First-principles data

MACE-MPA-0 (machine-learned potential) gives Ni₃Fe₂ [R-3m] a formation enthalpy of 0.03 eV/atom. revPBE predicts that RuTiGe [P4/nmm] has a formation enthalpy of -0.49 eV/atom. GGA-PBE predicts that γ-titanium aluminide [P4/mmm] (remark: doubtful: it includes the strain energy of another functional's geometry) has a formation enthalpy of -0.40 eV/atom. When TiAl (P4/mmm) is measured, the formation enthalpy is -72.7 kJ/mol. PBE+D3(BJ) gives Y2GeI2 [R-3m] a formation enthalpy of -1.46 eV/atom. LDA predicts that a sheet of Ga₃In₃Se₂Te₄ [Cm] (1-layer-thick film) (remark: doubtful: it includes the strain energy of another functional's geometry) has a formation enthalpy of -0.32 eV/atom. r²SCAN gives Pt₂Zr₂Si₃Ge [Pm] (remark: doubtful: it includes the strain energy of another functional's geometry) a formation enthalpy of -0.67 eV/atom. GGA-PBEsol predicts that ZnMg₂ [C2/c] (remark: doubtful: it includes the strain energy of another functional's geometry) has a formation enthalpy of -0.01 eV/atom. GGA-PBEsol predicts that AlIn₄As₄Sb [I-4] has a formation enthalpy of -0.21 eV/atom. r2SCAN+D3(BJ) predicts that BiSbSTe₂ [R3m] (remark: doubtful: it includes the strain energy of another functional's geometry) has a formation enthalpy of -0.28 eV/atom. GGA-PBEsol gives MoCo [P4/mmm] a formation enthalpy of 0.00 eV/atom. GGA-PBE predicts that CoCd₃SeS₃ [Amm2] has a formation enthalpy of -0.43 eV/atom. GGA-PBE predicts that RuCu2Al6 [P-3m1] has a formation enthalpy of -0.23 eV/atom. r2SCAN+D3(BJ) predicts that SnVSe₄ [P2/m] has a formation enthalpy of -0.56 eV/atom. r2SCAN+rVV10 predicts that Sn3S2Se4 [Cm] (remark: doubtful: it includes the strain energy of another functional's geometry) has a formation enthalpy of -0.47 eV/atom. r²SCAN predicts that MgCd2Hg2S2Te3 [Cm] (remark: doubtful: it includes the strain energy of another functional's geometry) has a formation enthalpy of -0.57 eV/atom. MACE-MPA-0 (machine-learned potential) gives copper gallium sulfide [P3m1] a formation enthalpy of -0.51 eV/atom. GGA-PBE gives WNbTa₂O₈ [Imm2] (remark: doubtful: it includes the strain energy of another functional's geometry) a formation enthalpy of -2.43 eV/atom. r²SCAN predicts that a sheet of ordered TaSe₁.₂₅S₀.₇₅ (remark: doubtful: it includes the strain energy of another functional's geometry) has a formation enthalpy of -1.01 eV/atom. PBE+D3(BJ) gives a sheet of LiC12 [P6/mmm] (1 layer) a formation enthalpy of -0.05 eV/atom. MACE-MPA-0 (machine-learned potential) predicts that W₃Ti [Fm-3m] has a formation enthalpy of -0.07 eV/atom. LDA gives PdNiSi [P-62m] (remark: doubtful: it includes the strain energy of another functional's geometry) a formation enthalpy of -0.68 eV/atom. GGA-PBEsol gives GeO2 [P63/mmc] (remark: doubtful: it includes the strain energy of another functional's geometry) a formation enthalpy of -1.56 eV/atom. In the lab, GeO2 (phase not stated) shows a formation enthalpy of -580 kJ/mol (298 K). PET-MAD-S 1.6 (machine-learned potential) gives NaSi2N3 [Cmc21] a formation enthalpy of -1.24 eV/atom. GGA-PBE predicts that MnP-type PdSi [Pnma] has a formation enthalpy of -0.53 eV/atom. Measurements on it find a formation enthalpy of -57.7 kJ/mol (298 K). r2SCAN+rVV10 predicts that Ni₃TiY₄O₁₂ [P-1] (remark: doubtful: it includes the strain energy of another functional's geometry) has a formation enthalpy of -2.94 eV/atom. PBE+D3(BJ) predicts that hafnium tetrachloride [P2/c] has a formation enthalpy of -1.95 eV/atom. Experiment gives it a formation enthalpy of -991.6 kJ/mol. GGA-PBE predicts that a sheet of In4Al3GaSe4Te4 has a formation enthalpy of -0.44 eV/atom. PET-OMat-S (machine-learned potential) predicts that Co₂AlBe [Fm-3m] has a formation enthalpy of -0.43 eV/atom. r²SCAN gives MoW₃S₄Te₄ [Pm] (remark: doubtful: it includes the strain energy of another functional's geometry) a formation enthalpy of -0.51 eV/atom. GGA-PBEsol gives Y₂CaTeSe₃ [Pm] a formation enthalpy of -1.81 eV/atom. GGA-PBE predicts that YSc2Al3N6 [Cm] has a formation enthalpy of -1.30 eV/atom. r²SCAN gives Hg₃Li [P6₃/mmc] a formation enthalpy of -0.21 eV/atom. As measured, it has a formation enthalpy of -110 kJ/mol (give or take 0.022, at 291 K).